Compound	Symmetry	Case	Method	Result	expt.
Co4N	Pm-3m	+2.4% biaxial strain in the (001) plane	r2SCAN meta-GGA	D(E) averaged from about 0.2 eV below to about 0.2 eV above E_F 0.932 states/eV per atom; DOS spin polarization near E_F -79.11 %; max. atomic spin moment m_s 2.115 μ_B; strain energy per atom 15.67 meV atom⁻¹; average in-plane normal stress (+ tensile, − compressive) 9.816 GPa	Co4N (Pm-3m): ordered moment 1.48 μB (film, for Co, 300 K, XMCD)
NbIr₂Cu	I4/mmm	-	PET-OMat-S (machine-learned potential)	lowest q = 0 optical phonon frequency ν_opt (minus sign if imaginary) 129.2 cm⁻¹	-
zinc blende BeSe	F-43m	(001) biaxial strain, ε = +1%	PET-OMat-S (machine-learned potential)	strain energy per atom 1.375 meV atom⁻¹; average in-plane normal stress (+ tensile, − compressive) 1.296 GPa	-
NaCl-type ZnTe	-	-	DFT-LDA	D(E) averaged from about 0.2 eV below to about 0.2 eV above E_F 0.497 states/eV per atom; avg. Fermi velocity v_F 6.956 10⁵ m/s	-